First-principles data

compound, symmetry, case, method, remark, result, lab value
In2NAs, P-4m2, -, GGA-PBEsol, -, "near-Fermi-level density of states (DOS, window half-width ≈ 0.4 eV) 0.210 states/eV per atom", -
PtSSe, -, "two-dimensional crystal, bilayer, 0° twist, Se atop Se", r2SCAN+rVV10, -, computed direct band gap 1.258 eV, -
stannite copper manganese tin sulfide, -, -, RPBE, -, "near-Fermi-level density of states (DOS, window half-width ≈ 0.4 eV) 0.152 states/eV per atom; spin polarization near E_F 12.11 %; maximum spin magnetic moment on a single atom 4.051 Bohr magnetons", "ordered moment = 4.28 μB (for Mn, at 2 K, by neutron diffraction, on a single crystal)"
PbI2, -, "sheet, two layers, parallel, I over a deeper I", r2SCAN+D3(BJ), -, adhesion energy between the two layers 0.161 J/m², -
AgAlSeS, P-4, superlattice period 2 + 2, GGA-PBEsol, -, formation enthalpy -0.66 eV/atom, -
PdAuSn4Bi4, P2221, 2 + 2 superlattice, GGA-PBEsol, -, cell volume per atom 26.2 Å3/atom, -
NbWS3Te, P3m1, superlattice period 2 + 2, rev-vdW-DF2, doubtful, "near-Fermi-level density of states (DOS, window half-width ≈ 0.4 eV) 0.454 states/eV per atom", -
tungsten sulfide selenide, P-3m1, superlattice period 2 + 2, GFN1-xTB (tight binding), -, cell volume per atom 17.9 Å3/atom, -
CdAlGaS4, P2, superlattice period 2 + 2, GGA-PBE, -, mean bond length at the Ga site for 4-fold coordination 2.310 angstrom; mean bond length at the Al site for 4-fold coordination 2.276 angstrom, -
ordered PtGe0.5Si0.5, Pmn21, -, GGA-PBEsol, -, formation enthalpy -0.62 eV/atom, -
HfTaN2, P-6m2, -, PET-MAD-S 1.6 (machine-learned potential), -, cell volume per atom 11.0 Å3/atom, -
ScInGa2O6, R3, superlattice period 1 + 1, GGA-PBEsol, -, cell volume per atom 10.8 Å3/atom, -
Ta2SiS2, -, "two-dimensional crystal, parallel-stacked bilayer, S on top of Ta", LDA, "doubtful: the k-mesh, or the interpolation on it, may be too coarse", "near-Fermi-level density of states (DOS, window half-width ≈ 0.2 eV) 0.351 states/eV per atom", -
ordered Hg0.5Zn0.5Se, P63mc, -, GGA-PBE, -, formation enthalpy -0.42 eV/atom, -
NiPd, P-3m1, superlattice period 2 + 2, PET-OMat-S (machine-learned potential), -, formation enthalpy 0.08 eV/atom, -
GST-124, -, two-dimensional crystal, GGA-PBE, -, computed VBM–CBM gap 0.40 eV, -
PbHfN2, Ima2, -, GGA-PBEsol, -, average electron effective mass 0.43 mₑ, -
AlGaNP, Pc, superlattice period 2 + 2, PET-MAD-S 1.6 (machine-learned potential), -, "Hill shear modulus 64.16 GPa; Hill-averaged Young's modulus 162.2 GPa; isotropic Poisson ratio (VRH) 0.264; Vickers hardness (empirical model) 9.689 GPa; polycrystalline longitudinal sound velocity 7.198 km s⁻¹; speed of sound (shear waves, polycrystal) 4.077 km s⁻¹", -
ordered Ta0.5Nb0.5C, P-6m2, -, PET-MAD-S 1.6 (machine-learned potential), -, formation enthalpy -0.33 eV/atom, -
cadmium dibromide, -, two-dimensional crystal, HSE06, -, computed direct band gap 4.515 eV, -
Ag2O, Fm-3m, -, MACE-MPA-0 (machine-learned potential), -, cell volume per atom 15.9 Å3/atom, Ag2O (Pn-3m): volume = 17.98 Å³/atom (diffraction)
ordered Al0.5Ga0.5As0.5P0.5, Pmm2, superlattice period 4 + 4, GGA-PBE, -, average electron effective mass 0.17 mₑ, -
CuCoNiGe2, Pm, superlattice period 2 + 2, LDA, -, "near-Fermi-level density of states (DOS, window half-width ≈ 0.4 eV) 0.578 states/eV per atom", -
Al3Ga3Sb2As4, Pm, superlattice period 1 + 1, PET-OMAD-S (machine-learned potential), -, cell volume per atom 24.8 Å3/atom, -